First-principles data

crystal  symmetry  system  method  volume per atom [Å³/atom]  observed
Ba-Hg-Ga-Al compound BaHgGa2Al  No. 119  -  r2SCAN meta-GGA  23.6  -
Ti-Pt compound Ti3Pt  No. 194  -  PET-OMat-S (machine-learned potential)  16.4  Ti3Pt (Pm-3n): volume 15.91 Å³/atom (diffraction)
M'-GdTaO4  -  -1% biaxial strain in the (001) plane  HSE06 hybrid DFT  12.5  unstrained GdTaO4 (P2/c): volume 12.61 Å³/atom (diffraction)
MoN  P63/mmc  +1.5% uniaxial strain along [0001]  HSE06 hybrid DFT  9.8  unstrained MoN (P63mc): volume 10.01 Å³/atom (diffraction)
GeGa2Te4  No. 166  -  r2SCAN+rVV10  27.0  -
Mg-Ag-Pd-Au compound MgAgPdAu  No. 47  -  DFT-LDA  15.6  -
LaNaSeTe  No. 166  -  SevenNet-l3i5 (machine-learned potential)  32.6  -
cadmium zinc telluride CdZn2Te3  No. 9  -  DFT-LDA  29.5  -
platinum selenide Pt3Se8  No. 148  -  HSE06 hybrid DFT  20.7  -
MoSe2  Pnnm  -  DFT (PBEsol)  18.7  -
potassium silver cadmium sulfide KAgCdS2  No. 13  -  DFT (PBEsol)  25.5  -
La-Y-Au-Zn compound LaYAuZn  No. 216  -  AM05  23.6  -
Mg2CdZnSe4  Cm  +1.6% biaxial strain in the (001) plane  DFT (PBEsol)  26.0  -
Sn2Si  P-3m1  -  DFT (PBEsol)  29.4  -
AlBP2  No. 156  -  r2SCAN meta-GGA  16.0  -
Pt-Pd compound Pt5Pd  No. 10  -  DFT (PBEsol)  14.9  -
lanthanum bismuth gallium oxide LaBiGa2O6  No. 146  -  CAM-B3LYP+SOC  12.0  -
L12 Ni3Ge  -  -4.5% biaxial strain in the (111) plane  rVV10  11.0  -
In2GaBSb2P2  No. 25  -  PET-OMAD-S (machine-learned potential)  23.6  -
cesium calcium tantalum oxide CsCa2TaO5  No. 71  -  r2SCAN meta-GGA  15.0  -
C2F6O3  No. 2  at 4.5 GPa  r2SCAN+rVV10  9.7  C2F6O3 (P-1) at ambient pressure: volume 12.73 Å³/atom (diffraction)
ordered Sc2Al0.5Ga0.5N  No. 187  -  PET-OMat-S (machine-learned potential)  16.1  -
ordered TaW0.5Mo0.5Se4  No. 156  -  optB88-vdW  22.2  -
Ru-Cu-Al compound Ru4CuAl5  No. 187  -  r2SCAN+SOC  13.8  -
Hf4Ti4BiAsSb2  No. 38  -  DFT (PBEsol)  19.3  -
PtCo4Pd  P2/m  -  N12  12.2  -
thallium vanadium fluoride TlVF6  No. 166  -  r2SCAN meta-GGA  15.4  -
TiNb2Mo3  Cmm2  -  r2SCAN meta-GGA  16.5  -
lanthanum indium silver sulfide La2In3AgS8  No. 44  -  r2SCAN meta-GGA  25.9  -
ordered In0.25Ga0.75Sb0.25As0.75  No. 38  at 2 GPa  r2SCAN meta-GGA  24.9  -
B5N2P2As  No. 160  -  DFT (PBEsol)  9.7  -
calcium platinum hydride CaPtH4  No. 71  -  TPSS  10.7  -